formula; space group; method; enthalpy of formation [eV/atom]; lab value
MgIn8; I4/mmm; r2SCAN+rVV10; 0.0; -
AsP3S6; P-1, triclinic; HSE06+D3; -0.2; -
BaZr4Tc3Sb (barium zirconium technetium antimonide); Cmmm, orthorhombic; DFT-r2SCAN; -0.6; -
Zr3SnO8 (zirconium tin oxide); P-4m2, tetragonal; DFT-r2SCAN; -3.2; -
CdSe (cadmium selenide); P6_3/mmc, hexagonal; r2SCAN+rVV10; -0.6; CdSe (P63mc): formation enthalpy = -140 kJ/mol (298 K, thermochemical tables)
Ba2Be2ZrO6; C2/m; DFT-r2SCAN; -3.2; -
Co3Ge2 (cobalt germanide); R-3m, rhombohedral; DFT-r2SCAN; 0.0; -
CaMgCdP2 (calcium magnesium cadmium phosphide); P3m1, trigonal; DFT-r2SCAN; -0.9; -